[HSE06+D3] ZnAs2Te [R3m], +0.5% biaxial strain in the (0001) plane: computed electronic band gap = 0.9 eV
[HSE] ordered In0.25Al0.75As0.75P0.25 [Amm2], +3% shear strain between [100] and [001]: computed electronic band gap = 1.7 eV
[HISS] Hf4CN2 [P1]: computed electronic band gap = 0.0 eV
[r²SCAN] Fe4PtCo3 [C2/m]: computed electronic band gap = 0.0 eV
[HSE] Hf6Bi2As [P-62m], on the lattice of Hf6Sb2As: computed electronic band gap = 0.0 eV
[r2SCAN0+SOC] Ta4Os2NiPdSn4 [I-4], -1.5% biaxial strain in the (001) plane: computed electronic band gap = 1.5 eV
[PBEsol+DMFT] O1-nickel dioxide: computed electronic band gap = 1.1 eV
[TASK] Cs4Mg2Cd2Sb3As [Fmm2], at 1.5 GPa: computed electronic band gap = 1.3 eV
[HSE] BaZrPbO5 [C2/c], -1% biaxial strain in the (100) plane: computed electronic band gap = 2.9 eV
[GGA-PBEsol] CeIrAl4Si2 [P4/mmm]: computed electronic band gap = 0.0 eV [observed: band gap = 0 eV (a metal, no gap)]
[HSE] PbNb6S16 [Amm2]: computed electronic band gap = 0.0 eV
[HSE] chalcopyrite silver aluminum selenide, +0.8% uniaxial strain along [110]: computed electronic band gap = 2.3 eV [observed: unstrained AgAlSe2 (I-42d): band gap = 2.55 eV]
[r²SCAN] BaPtPb [P2_13], on the lattice of BaPtGe: computed electronic band gap = 0.0 eV
[HSE] ordered CuGa0.5Al0.5S2 [I-4]: computed electronic band gap = 2.6 eV
[DD-RSH-CAM] Cs2YbBrCl3 [Cmcm] (remark: 4f levels left out): computed electronic band gap = 7.8 eV
[HSE] Co2Pd2Cu3 [Imm2], on the lattice of Co2Pd2Ni3: computed electronic band gap = 0.0 eV